Calculated properties

At the DFT-HSE06 level, hexagonal zinc telluride [P6₄22] shows a computed E_g of 1.27 eV. In experiments on ZnTe (F-43m), the band gap is 2.26 eV.

According to PBEsol+DMFT, tetragonal Pt₄CoAl₅ [P4/mmm] has a computed E_g of 0.00 eV.

At the PBEsol+DMFT level, tetragonal NbAu [P4/mmm] (under biaxial strain of -1% in the (001) plane) shows a computed E_g of 0.00 eV.

According to PBEsol+D3(BJ), cubic MgBe₃Se₄ [P-43m] (+3% (001) biaxial strain, out-of-plane dimension fixed) has a computed E_g of 2.56 eV.

At the GW (G₀W₀@r2SCAN) level, rhombohedral Ge₃Si₃N₈ [R3] (-1.5% uniaxial deformation along [0001]) shows a computed E_g of 5.15 eV.

According to DFT-r2SCAN, Ca2Cu [Pnma] has a computed E_g of 0.00 eV.

At the DFT-HSE06 level, trigonal KAg₂TlSe₂ [P-3m1] shows a computed E_g of 0.88 eV.

At the r2SCANh level, rhombohedral ZnGaAsS [R3m] (+1.6% (0001) biaxial strain, out-of-plane dimension fixed) shows a computed E_g of 1.81 eV.

According to rev-vdW-DF2, Pt5Se6Te4 [P-3m1] (+1.5% uniaxial strain along [1-100]) has a computed E_g of 0.00 eV.

At the DFT-PBEsol level, cubic Cu₂CoSn [F-43m] shows a computed E_g of 0.00 eV.

According to r2SCAN+rVV10, cubic Au₇Ag [Fm-3m] has a computed E_g of 0.00 eV.

At the HSE06+D3(BJ) level, rhombohedral Cu₂WCl₆ [R3] (remark: doubtful: a missing or small moment may come from starting with too little spin, or none) shows a computed E_g of 0.00 eV.

At the PBEsol+DMFT level, tetragonal TiAl₂ [I4₁/amd] (under biaxial strain of -1.5% in the (001) plane) shows a computed E_g of 0.00 eV.

According to DFT-PBEsol, monoclinic Pd₂SnS₆ [C2/m] has a computed E_g of 0.30 eV.

At the DFT-HSE06 level, BaK2GeSSe3 [P1] (on the lattice of BaAg2GeSSe3) shows a computed E_g of 2.50 eV.

At the DFT-HSE06 level, thortveitite-type magnesium pyroarsenate shows a computed E_g of 5.39 eV.